Computed values

[HSE06+D3(BJ)] SO3 in P21/c, +3% shear strain between [001] and [010]: calculated band gap = 7.78 eV
[PET-OMAD-S (machine-learned potential)] hexagonal ZrZn2 intermetallic in No. 194: atomic volume = 16.6 A^3/atom [experiment: ZrZn2 (Fd-3m): volume = 16.86 Å³/atom (diffraction)]
[DFT-PBEsol] monoclinic Al3InP2Sb2 in No. 8: effective mass of electrons = 0.37 m0
[DFT-HSE06] rock-salt CdSe: calculated band gap = 0.35 eV [experiment: CdSe (α, P63mc): band gap = 1.74 eV (298 K)]
[PBEsol+SOC] orthorhombic CaLaPdAu intermetallic in No. 38: DOS near EF (about ±0.2 eV) = 0.650 states/eV per atom, ⟨vF⟩ = 4.173 10⁵ m/s
[DFT-PBEsol] rhombohedral TiSi5C6 in No. 146: lowest zone-center optical phonon frequency (negative if imaginary) = 201.6 cm-1, mean electronic dielectric constant ε∞ = 9.171, isotropically averaged refractive index n(λ → ∞) = 3.028, Δn (ne − no) = 0.091
[DFT-HSE06] rhombohedral CaZnPH in No. 166 (remark: without LO-TO splitting): highest Γ-point phonon frequency = 1289 cm-1
[DFT-r2SCAN] trigonal Nb2WTiC4 (niobium tungsten titanium carbide) in No. 156: calculated band gap = 0.00 eV
[DFT-HSE06] rhombohedral Sr2CuZn intermetallic in No. 160 (remark: without LO-TO splitting): highest Γ-point phonon frequency = 156 cm-1
[DFT (LDA)] rhombohedral ScIn2Ga2N5 (scandium indium gallium nitride) in No. 160: effective mass of electrons = 0.14 m0
[PET-OMat-S (machine-learned potential)] trigonal TaCrC (tantalum chromium carbide) in No. 156, biaxially strained by -0.75% in the (11-20) plane: atomic volume = 11.8 A^3/atom
[HSEsol] monoclinic ordered SnS0.8Te0.2 in No. 12, same cell size and shape as Pb5S4Te (remark: doubtful: the gap is so narrow that the bands may be crossed or inverted): calculated direct band gap = 0.041 eV